Calculated properties

Compound & Symmetry & System & observed & Functional & Remark & Result \\
\hline
AlTlMg2I8 & Cmmm & - & - & DFT (PBEsol) & - & computed lowest direct band-gap energy E_dir 1.006 eV \\
TlAuLi2 & F-43m & - & - & SCAN & - & computed energy band gap 0.0 eV \\
MnBr2 & C2/m & - & - & DFT-LDA & doubtful & average electron effective mass 1.96 m0 \\
orthorhombic ZnSiN2 & - & - & - & DFT (PBE) & - & atomic volume 11 Å^3/atom \\
NaCsCl2 & R-3m & - & - & HSE06@PBE & - & computed lowest direct band-gap energy E_dir 5.857 eV \\
Ta2O5 & Pbam & - & Ta2O5 (Pmmm): volume = 12.73 Å³/atom (diffraction) & DFT (PBE) & - & atomic volume 17 Å^3/atom \\
stannite SnCoCu2Se4 & - & - & a = 5.668, c = 11.315 Å (X-ray powder diffraction), density = 5.66 g/cm³ (tetragonal, X-ray density) & DFT (PBEsol) & - & a 5.632 angstrom; unit-cell parameter c 11.03 angstrom; mass density 5.889 g/cm³; average nearest-neighbor distance ⟨dNN⟩ 2.375 angstrom; minimum first-shell coordination distance d_min of Sn 2.630 angstrom; d_max from Sn to its first coordination shell 2.630 angstrom \\
Sn3Zn2CdS3Se3 & P31m & - & - & DFT (PBEsol) & - & heat of formation -0.4 eV per atom \\
AlIn4P5 & R3m & under uniaxial strain of -2% in the [0001] direction & - & PET-OMat-S+D3(BJ) (machine-learned potential) & - & atomic volume 24 Å^3/atom \\
SnGeSiO6 & P2 & - & - & SevenNet-l3i5 (machine-learned potential) & - & atomic volume 18 Å^3/atom \\
TiZrSiGe & Pmm2 & uniaxially strained by +3% along [100], zero transverse strain & - & DFT (PBEsol) & - & N(E) within ~0.2 eV of EF 0.545 states/eV per atom; average vF 3.541 10⁵ m/s; strain-induced change in total energy 9.662 meV atom⁻¹; axial stress under uniaxial loading (tensile positive) 6.056 GPa \\
BiAgO2 & C2/c & - & - & MACE-MPA-0 (machine-learned potential) & - & heat of formation -0.9 eV per atom \\